DFT results

Task: estimate the MACE-MPA-0 (machine-learned potential) result for FeRh4La2As3 [P-4m2].
Answer: V/N 18.4 Å³/atom

Task: estimate the HSE result for YCd2SrTe4 [Imma] (Imma ordered phase, 46% dissimilar pairs) (remark: doubtful: it includes the strain energy of another functional's geometry).
Answer: ΔH_f -1.04 eV atom⁻¹

Task: estimate the HSE result for Pb2HfBaO6 [P4mm].
Answer: calculated electronic band gap 1.44 eV

Q: What does r2SCAN+D3(BJ) give for CaAgTeBr [R-3m] (on the lattice of CaAgTeI)?
A: The harmonic average of the effective mass of holes over crystal directions is 0.602 m0.

Task: estimate the rVV10 result for Co2Te [Cmcm].
Answer: magnetic moment 0.73 μ_B/atom

Task: estimate the r²SCAN result for AlGa4P2As3 [Imm2] (+1.2% equibiaxial strain in (010)).
Answer: V/N 22.1 Å³/atom

Task: estimate the r²SCAN result for AlLiO2 [Aem2].
Answer: V/N 10.1 Å³/atom
In the lab, AlLiO2 (P41212) shows a volume of 10.43 Å³/atom (345 K, diffraction).

Task: estimate the HSE result for Ga2ScY3Se6 [Cm] (ε_biax = +1.6% in the (100) plane, all other strains zero).
Answer: calculated electronic band gap 0.00 eV

Q: What does r²SCAN give for BiCu2SbS2Cl4 [Amm2]?
A: The V/N is 21.9 Å³/atom.

Task: estimate the HSE12s result for V2Ir [I4/mmm].
Answer: V/N 13.1 Å³/atom

Task: estimate the GGA-PBEsol result for Sn3TiS6Se2 [C2] (-1.6% equibiaxial strain in (100)).
Answer: strain energy 2.371 meV/atom and average in-plane stress (tensile positive) -0.985 GPa

Q: What does r²SCAN give for Fe13Ge3 [Pm-3m] (-3% uniaxial strain parallel to [111])?
A: The magnetic moment is 1.91 μ_B/atom.

Q: What does GGA-PBEsol give for TaCo [Pm-3m] (remark: not the ground state)?
A: The density of states N(E) averaged over approximately E_F ± 0.2 eV is 1.231 states/eV per atom, the average band velocity magnitude at E_F is 2.527 10⁵ m/s, the degree of spin polarisation around E_F is -8.19 % and the maximum local spin moment is 1.298 μ_B.

Task: estimate the M06 result for Ca2SiTe4 [P21/m].
Answer: calculated minimum direct energy gap 1.768 eV

Q: What does r²SCAN give for Ba3Pb2Si2 [Immm]?
A: The calculated density is 6.021 g/cc, the average nearest-neighbor distance ⟨d_NN⟩ is 3.011 Å, the length of lattice vector a is 4.658 Å, the b-axis lattice constant is 5.192 Å, the lattice parameter c is 20.13 Å and the ⟨d⟩ from the Pb site to its 2 NNs is 2.807 Å.

Task: estimate the GGA-PBEsol result for GaAu4Ba2Ge3 [P-4m2].
Answer: ΔH_f -0.57 eV atom⁻¹

Task: estimate the r²SCAN result for Mo2CrN [P63/mmc].
Answer: length of lattice vector a 2.847 Å, lattice parameter c 14.62 Å, calculated density 8.348 g/cc and average nearest-neighbor distance ⟨d_NN⟩ 2.310 Å

Task: estimate the PET-OMat-S (machine-learned potential) result for Ga3N2As [R3].
Answer: V/N 15.3 Å³/atom

Q: What does GGA-PBEsol give for In8Co2CaSr [Pmm2]?
A: The density of states N(E) averaged over approximately E_F ± 0.4 eV is 0.413 states/eV per atom.

Task: estimate the GGA-PBEsol result for Pb3SSeTe [P3m1].
Answer: Voigt–Reuss–Hill shear modulus 29.56 GPa, modulus of elasticity (Hill average) 74.61 GPa, VRH Poisson's ratio 0.262, longitudinal sound velocity v_l (polycrystalline) 3.343 km/s and polycrystalline shear wave velocity 1.898 km/s

Q: What does PET-MAD-S 1.6 (machine-learned potential) give for AlB2N2P [P3m1]?
A: The V/N is 9.4 Å³/atom.

Task: estimate the MACE-MPA-0 (machine-learned potential) result for MoWS2Te2 [R3m] (remark: doubtful: it includes the strain energy of another functional's geometry).
Answer: ΔH_f -0.43 eV atom⁻¹

Q: What does GGA-PBEsol give for Al9Cu2 [P21/c] (sheared by +2.25% between the [010] and [100] axes)?
A: The density of states N(E) averaged over approximately E_F ± 0.4 eV is 0.345 states/eV per atom and the stress in shear is 0.704 GPa.

Q: What does DFT-LDA give for MgSbTe2Br [C2/m]?
A: The calculated minimum direct energy gap is 1.147 eV.

Task: estimate the r2SCAN+SOC result for NbW5Ta6 [Immm] (-0.5% equibiaxial strain in (001)).
Answer: density of states N(E) averaged over approximately E_F ± 0.4 eV 0.856 states/eV per atom

Task: estimate the SG4 result for CuV2 [Fmmm].
Answer: density of states N(E) averaged over approximately E_F ± 0.2 eV 0.816 states/eV per atom, average band velocity magnitude at E_F 3.307 10⁵ m/s, Voigt–Reuss–Hill shear modulus 57.76 GPa, modulus of elasticity (Hill average) 156.8 GPa, VRH Poisson's ratio 0.357 and longitudinal sound velocity v_l (polycrystalline) 5.943 km/s

Task: estimate the r²SCAN result for Pb7La3 [Cmmm] (remark: without LO-TO splitting).
Answer: highest-frequency Γ mode without LO–TO splitting 125 cm^-1

Task: estimate the BLYP result for MoHf2 [C2/m] (lattice parameters set to Ti2Mo values).
Answer: calculated electronic band gap 0.00 eV

Task: estimate the rVV10 result for C4H6N4O3S2 [P-1] (-1.5% equibiaxial strain in (100)) (remark: doubtful).
Answer: harmonic average of the effective mass of holes over crystal directions 5.437 m0

Q: What does SevenNet-l3i5 (machine-learned potential) give for GaBP2 [P3m1]?
A: The V/N is 15.6 Å³/atom.

Task: estimate the HSE result for triclinic CaGe2O5 (at 6 gigapascals).
Answer: calculated electronic band gap 5.02 eV

Task: estimate the SevenNet-0 (machine-learned potential) result for Ag2BeGeO4 [I-4].
Answer: lowest ω_opt(Γ) (< 0 if imaginary) 52.77 cm^-1